Computed values

Cs6CuAgO2 (space group P-6m2) (-1.5% biaxial strain in the (0001) plane, other dimensions held) was studied in DFT-PBEsol (remark: doubtful), where its hole mass (harmonic mean over directions) equals 1.089 m_e. chromia (space group R$\bar{3}$c) ((0001) biaxial strain, ε = -0.5%) was studied in DFT-PBEsol, where its strain normal to the (0001) plane equals 0.554 %. Sr$_2$Cu$_3$O$_4$Br$_2$ (space group I4/mmm) was studied in PW91, where its net moment equals 0.0 μB per atom. Ag (space group Fm-3m) was studied in PBE+rVV10L, where its elastic constant C44 equals 47.28 GPa, its Poisson's ratio (Hill average) equals 0.362, its longitudinal speed of sound in a polycrystal equals 3.723 km/s, its transverse speed of sound in a polycrystal equals 1.733 km/s and its elastic Debye temperature equals 224.2 K. When Ag (Fm-3m) is measured, the C44 is 43.7 GPa (single crystal), the Poisson's ratio is 0.369, the longitudinal speed of sound is 3.65 km/s (polycrystal, 295 K), the transverse speed of sound is 1.61 km/s (isotropic) and the Debye temperature is 215 K (representative value). In$_8$N$_5$P$_3$ (space group P3m1) was studied in DFT (r2SCAN), where its volume equals 19 Å³ per atom. La2TiVO6 (space group P4/mmm) was studied in DFT-PBE, where its energy of formation equals -3.1 eV per atom. Within PBE+D3(BJ), W$_2$MoReS$_8$ (space group P3m1) ((11$\bar{2}$0) biaxial strain, ε = +1.6%) is found to have a volume of 18 Å³ per atom. In2GaSeS3 (space group P3m1) (at 3 GPa) was studied in PBE+D3(BJ), where its change in volume equals -6.541 %. Within MACE-MPA-0+D3(BJ) (machine-learned potential), MgSn5O6 (space group P4mm) is found to have an energy of formation of -1.6 eV per atom. MnPtAs (space group P4$_2$/mmc) was studied in MACE-MPA-0 (machine-learned potential), where its lowest optical phonon at the zone centre (negative if imaginary) equals 51.22 cm⁻¹. Within RPBE+D3, Hg$_2$MgSTe$_2$ (space group Imm2) (remark: doubtful: it includes the strain energy of another functional's geometry) is found to have an energy of formation of -0.4 eV per atom. Ca$_4$AlGa$_3$Si$_4$H$_4$ (space group P3m1) was studied in DFT-PBE (remark: doubtful: it includes the strain energy of another functional's geometry), where its energy of formation equals -0.4 eV per atom.